Simulation summary

GeSi$_{2}$Sn (space group R3m, #160); DFT-r2SCAN; lattice parameter along the a axis 4.089 Å; c-axis lattice parameter 20.08 Å; volumetric mass density 4.240 g/cc; average nearest-neighbor distance ⟨d$_{NN}$⟩ 2.456 Å; shortest Si–X distance (X in the first shell) 2.402 Å; d$_{max}$ from Si to its first coordination shell 2.600 Å
B$_{3}$GaN$_{2}$P$_{2}$ (space group Amm2, #38); PET-MAD-S 1.6 (machine-learned potential); compression modulus 170 GPa
Pb4SSe3 (space group Pmmm); DFT-PBEsol (remark: doubtful: it includes the strain energy of another functional's geometry); E$_{form}$ -0.53 eV atom⁻¹
HfTi4Nb2N7 (space group R3m); DFT-r2SCAN; electronic DOS in a window of about ±0.4 eV centered on the Fermi energy 0.399 states/eV per atom
Nb$_{4}$Ru$_{5}$Ti (space group P4/mmm, #123), [001]–[100] shear strain: +3.6%; rSCAN; electronic DOS in a window of about ±0.2 eV centered on the Fermi energy 0.952 states/eV per atom
CaIn$_{2}$ (space group P6$_{3}$/mmc, #194), +1.2% (0001) biaxial strain; DFT (LDA); cell volume per atom 25.5 Å3/atom
KMn$_{4}$O$_{8}$ (space group C2/m, #12); PBE+U; cell volume per atom 15.3 Å3/atom
Hg$_{3}$S$_{2}$Se (space group P3m1, #156); DFT-PBEsol; volumetric mass density 7.733 g/cc; average nearest-neighbor distance ⟨d$_{NN}$⟩ 2.566 Å; lattice parameter along the a axis 4.221 Å; c-axis lattice parameter 20.74 Å; mean distance d$_{avg}$ of the 4 nearest atoms from the Hg site 2.588 Å
La$_{5}$Sb$_{3}$ (space group P6$_{3}$/mcm, #193), using the La$_{5}$Pb$_{3}$ cell parameters; DFT-PBE; electronic DOS in a window of about ±0.4 eV centered on the Fermi energy 1.158 states/eV per atom
MgS$_{4}$Zn$_{3}$ (space group P3m1, #156), -0.75% (0001) biaxial strain; PET-OMat-S (machine-learned potential); min. optical phonon freq. at Γ (imag. as negative) 53.51 cm-1
chalcopyrite AgGaS$_{2}$ (space group I$\bar{4}$2d, #122), under an applied pressure of 1 GPa; DFT-PBEsol; min. optical phonon freq. at Γ (imag. as negative) 31.89 cm-1
AlB$_{3}$N$_{4}$ (space group Imm2, #44); optB88-vdW; calculated band-gap energy 2.65 eV
WMnP2Br2 (space group P-6m2); rev-vdW-DF2; electronic DOS in a window of about ±0.2 eV centered on the Fermi energy 0.418 states/eV per atom; spin polarisation near the Fermi level -44.72 %; maximum local spin moment 4.311 Bohr magnetons
CoFePd$_{2}$ (space group Fm$\bar{3}$m, #225); DFT-PBE; total magnetic moment per atom 1.40 Bohr magnetons per atom
Pt3SSe4Te (space group Cm); PBE+D3(BJ); cell volume per atom 21.1 Å3/atom
Ta2WN3 (space group P3); PW91 (remark: doubtful: it includes the strain energy of another functional's geometry); E$_{form}$ -0.83 eV atom⁻¹
Al$_{2}$NP (space group R3m, #160), under biaxial strain of +2.4% in the (0001) plane, other dimensions fixed; PET-OMat-S+D3(BJ) (machine-learned potential); strain-induced change in total energy 12.54 meV/atom; average in-plane stress (σ$_{xx}$ + σ$_{yy}$)/2 (tensile > 0) 5.389 GPa
HfN$_{2}$Ti (space group P4/mmm, #123); LAK; E$_{form}$ -1.80 eV atom⁻¹
Mo$_{2}$TaW$_{5}$ (space group Pm, #6); DFT-PBEsol; calculated band-gap energy 0.00 eV
InN (space group F$\bar{4}$3m, #216); DFT-r2SCAN (remark: without LO-TO splitting); maximum zone-center phonon frequency (no LO-TO splitting) 457 cm-1; vs experimental value: InN (F-43m): highest zone-centre phonon 457 cm⁻¹ (film, Raman scattering)
SSeSn3Te (space group #156), on the lattice of Pb3SSeTe; DFT-r2SCAN; C11 63.35 GPa; C12 18.92 GPa; C13 14.62 GPa; C33 21.59 GPa; C44 -42.43 GPa
Ag$_{5}$CuSn$_{2}$ (space group Pmm2, #25), +1.5% (001) biaxial strain; DFT-PBEsol; calculated band-gap energy 0.00 eV
Zr3Si3N8 (space group R3), -1.2% biaxial strain in the (0001) plane; DFT-r2SCAN; ε$_{zz}$ (z normal to the (0001) plane) 0.657 %
O$_{4}$TiV (space group Cm, #8), +1.2% (010) biaxial strain; MACE-MPA-0 (machine-learned potential); strain-induced change in total energy 2.512 meV/atom; average in-plane stress (σ$_{xx}$ + σ$_{yy}$)/2 (tensile > 0) 2.711 GPa
CaF$_{6}$Rb$_{2}$Zn (space group P4/mmm, #123); PET-MAD-S 1.6 (machine-learned potential); E$_{form}$ -3.28 eV atom⁻¹
PbS$_{6}$Ta$_{2}$ (space group C2/m, #12); PBE+D3(BJ); E$_{form}$ -0.87 eV atom⁻¹
GeSn$_{5}$ (space group Cm, #8), +3.6% (010) biaxial strain; DFT-PBE; cell volume per atom 36.4 Å3/atom
Sc2GeSnO7 (space group Cm); DFT-PBE; E$_{form}$ -2.46 eV atom⁻¹
gamma-HTi (space group P4$_{2}$/mmc, #131), +3% (001) biaxial strain; DFT-PBE (remark: without LO-TO splitting); maximum zone-center phonon frequency (no LO-TO splitting) 1385 cm-1
HfO$_{4}$Zr (space group I4$_{1}$/a, #88), +2.4% [001] uniaxial strain; DFT-PBEsol; average strain perpendicular to the loading direction -0.246 %
SnSO4 (space group Pnma); DFT-PBEsol; cell volume per atom 13.9 Å3/atom; vs experimental value: volume 13.87 Å³/atom (diffraction)
MnMoS$_{3}$ (space group P2$_{1}$/m, #11), using the TiMoS$_{3}$ cell parameters; DFT (LDA); electronic DOS in a window of about ±0.2 eV centered on the Fermi energy 0.541 states/eV per atom; spin polarisation near the Fermi level -12.10 %; maximum local spin moment 2.257 Bohr magnetons